Simulation summary

Within DFT (LDA), FeNiSi₂ (space group Pmn2₁, No. 31) (remark: doubtful) is found to have a density of states within about 0.2 eV of the Fermi level of 0.168 states/eV per atom.
Within PBEsol+D3(BJ), Ba₄As₂O (space group I4/mmm, No. 139) (constrained to the Ba₄Sb₂O lattice) is found to have a computed smallest direct gap of 0.705 eV.
ZrO₂ (space group Pca2₁, No. 29) was studied in DFT-PBE, where its longest distance from O to its first shell of neighbours equals 2.298 Å.
SmPd₂Ga₂ (space group I4/mmm, No. 139) was studied in r2SCAN+rVV10, where its density of states within about 0.2 eV of the Fermi level equals 1.228 states/eV per atom, its spin polarisation near the Fermi level equals 64.11 % and its largest spin moment on one atom equals 5.359 μB.
When Fe3Si (Fm-3m) is measured, the ordered moment is 1.35 μB (DO3 ordered, for Fe, polarized neutron diffraction). Within DFT-PBE, gupeiite (Fe₃Si) is found to have a density of states within about 0.2 eV of the Fermi level of 0.774 states/eV per atom, a mean Fermi velocity of 2.532 10⁵ m/s, a spin polarisation near the Fermi level of -7.29 % and a largest spin moment on one atom of 2.503 μB.
Within DFT-r2SCAN, CdNiVO₄ (space group Cmcm, No. 63) is found to have a magnetic moment of 0.1 μB per atom.
Measurements on Ta (P-421m) find a volume of 18.44 Å³/atom (295 K, diffraction). fcc Ta was studied in PET-OMat-S (machine-learned potential), where its volume equals 19 Å³ per atom.
Experimentally, unstrained Bi4Se3 (hexagonal axes, R-3m) has a = 4.27, c = 40 Å (single crystal, X-ray diffraction). Within PBE+D3(BJ), laitakarite (Bi4Se3) (space group R-3m) (+1% biaxial strain in the (11-20) plane) is found to have a lattice constant c of 39.91 Å, a density of 8.437 g/cm³, a mean distance to the nearest neighbour of 2.961 Å, a shortest distance from Se to its first shell of neighbours of 2.898 Å, a longest distance from Se to its first shell of neighbours of 3.094 Å and a strain normal to the (11-20) plane of -0.754 %.
monoclinic BaBiO₃ (space group C2/m, No. 12) (under uniaxial strain of +0.5% in the [010] direction) was studied in DFT-r2SCAN, where its longest distance from Bi to its first shell of neighbours equals 2.300 Å and its mean transverse strain equals -0.133 %.
Within DFT-PBEsol, CaPbHf₂O₆ (space group P4mm, No. 99) (remark: doubtful) is found to have a hole mass (harmonic mean over directions) of 1.681 m_e.
Within WC+SOC, a 2D form of ZrSSe (biaxially strained in plane by -0.8%) is found to have an electron effective mass of 0.37 electron masses.
Within DFT-PBE, OsCu3 (space group P4/mmm) is found to have a density of states within about 0.2 eV of the Fermi level of 0.760 states/eV per atom and a mean Fermi velocity of 4.757 10⁵ m/s.